Calculated properties

According to DFT-r2SCAN, trigonal Sc2V4O9 (P-3c1) has a net moment of 0.0 μB per atom. According to DFT-r2SCAN, triclinic AgSi23O48 (P1) has a shear modulus of 15 GPa and a Young's modulus of 39 GPa. At the DFT-r2SCAN level, paraelectric SBT (I4/mmm) shows a computed band gap of 2.7 eV. In experiments on SrBi2Ta2O9 (Cmc21), the band gap is 3.94 eV (photoconductivity). According to r2SCAN0, SnSiO3 (P2/c) has a volume of 15 Å³ per atom. At the r2SCAN+rVV10 level, HgCd4Te5 (I-4m2) shows a bulk modulus of 43 GPa. According to DFT-r2SCAN, monoclinic Ag2CdSiSe2S2 (C2) has a volume of 24 Å³ per atom. According to DFT-r2SCAN, tetragonal Ca2InPN4 (I-4) has an energy of formation of -0.9 eV per atom. At the DFT-r2SCAN level, orthorhombic AlCl3 (aluminum trichloride) (Cmcm) shows a volume of 24 Å³ per atom. When AlCl3 (C2/m) is measured, the volume is 22.09 Å³/atom (diffraction). According to DFT-r2SCAN, the (10-11) surface of rhombohedral Er3Mn2Co7 (R-3m) has a surface energy of 1.9 J/m². According to DFT (LDA), the (211) surface of cubic PrSn3 (Pm-3m) has a work function of 4.0 eV. At the DFT-r2SCAN level, monoclinic Pd6Au3Te (P2_1/m) shows a volume of 16 Å³ per atom. At the r2SCAN, against HSE06's band edges level, zirconium-site indium (InZr) in monoclinic zirconium oxide shows a defect's donor level, below the conduction-band bottom of 4.40 eV, a defect's acceptor level, above the valence-band top of 0.81 eV and a defect's deepest level, from the nearer band edge of 0.81 eV. At the DFT-PBEsol level, orthorhombic Sr2CuGeSi2 (Fmmm) shows a volume of 22 Å³ per atom. According to r2SCAN+rVV10, rhombohedral Bi3SbSe6 (R-3m) has a net moment of 0.0 μB per atom. At the r2SCAN+rVV10 level, a neutral bismuth vacancy (VBi) in orthorhombic Ba3BiAs4 (Immm) shows a change of the net moment by a vacancy of 0.00 μB. At the r2SCAN with independent particles and HSE06's gap, at long wavelengths level, orthorhombic CsSm2CuSe4 (Cmcm) (gap: HSE06, wavelength: 589, thickness: 500) shows a long-wave refractive index by independent particles of 2.50 and a long-wave birefringence by independent particles of 0.131. According to DFT-r2SCAN, orthorhombic CaLaCu4 (Imm2) (non-spin-polarized) has an energy of formation of -0.1 eV per atom. According to DFT-HSE06, orthorhombic LiU3O8 (Amm2) has a net moment of 0.0 μB per atom. According to DFT-r2SCAN, the (111) surface of cubic NpGa3 (Pm-3m) has an adsorption energy of H by r2SCAN of -0.17 eV, an adsorption energy of S by r2SCAN of -1.68 eV and an adsorption energy of H less that of S by r2SCAN of 1.51 eV. According to DFT-r2SCAN, a neutral oxygen vacancy (VO) in tetragonal lead titanium oxide has a change of the net moment by a vacancy of 0.00 μB. According to DFT-r2SCAN, c-Zr3N4 (I-43d) has a net moment of 0.0 μB per atom. According to DFT-HSE06, triclinic La8Sc7CrO24 (P-1) has a density of 5.91 g/cm³ and an energy above competing phases of 5 meV/atom. According to r2SCAN+rVV10, Li2SiF6 (P321) has an electrons' distance to the next band at their edge of 2.45 eV, a holes' least distance to the next band, among the states near their edge of 0.00 eV, a hole mass in the lightest direction of 17.23 mₑ, a hole mass in the heaviest direction of 18.9 mₑ, a distance from the holes' edge to the other spin's of 0.00 eV and a holes' distance to the next band at their edge of 0.04 eV. According to DFT-r2SCAN, orthorhombic PdSn2 (Pnnm) has a mean energy of a set of vacancies of 1.38 eV.